Ni3Sn4 (space group C2/m), (001) surface, 5.0 Å film / PBEsol / calculated VBM–CBM gap: 0.00 eV; vs experiment: bulk Ni3Sn4 (C2/m): band gap 0 eV (metallic, no gap)
body-centered cubic Na / PBEsol / atomic volume: 36.2 Å^3/atom; vs experiment: volume 39.49 Å³/atom (293 K, diffraction)
HfZr5Au2Ag (space group Fmm2), (100) surface, 6.9 Å film / r²SCAN / calculated VBM–CBM gap: 0.00 eV
beta-MgCl2 (space group P-3m1), neutral magnesium vacancy defect (Vac_Mg), under +1% of biaxial strain in the (0001) plane, 27-atom cell, Mg-rich / PBEsol (remark: doubtful: it includes the strain energy of another functional's geometry) / defect formation enthalpy ΔHf: 7.72 eV
ordered In0.5Ga0.5Se (space group R3m), freestanding sheet, 2 layers / r²SCAN+D3(BJ) / calculated minimum vertical band gap: 1.517 eV
Na2Au (space group I4/mcm), (100) surface, 7.4 Å film / r²SCAN+SOC (remark: doubtful: it includes the strain energy of another functional's geometry) / γ_surf: 0.42 J m⁻²
Li3InCo2O6 (space group C2/m) / PBEsol / average bond length from Co to its 6 closest atoms: 1.945 Å / average bond length from In to its 6 closest atoms: 2.140 Å
NaCdO2 (space group R-3m), manganese substitutional on cadmium (Mn_Cd), 25% Mn / PBEsol / net spin magnetization integrated over the cell: 1.015 μB / largest on-site spin moment: 2.265 μB
Ge5STe4 (space group Cm) / PBEsol / wavenumber of the lowest-lying optical phonon at the Brillouin zone centre (negative if imaginary): 41.33 cm⁻¹
ZrNbN2 (space group P-6m2), (11-20) surface, 9.2 Å film / PBE / average nearest-neighbor distance: 2.148 Å / geometric slab thickness excluding atomic radii: 7.720 Å / shortest interatomic distance d_min: 2.025 Å
TiCrC2 (space group R-3m), (11-20) surface, 4.4 Å film / MACE-MPA-0 (machine-learned potential) / γ_surf: 2.92 J m⁻²
lautite (CuAsS), (010) surface, 7.7 Å film / PBE / γ_surf: 0.37 J m⁻²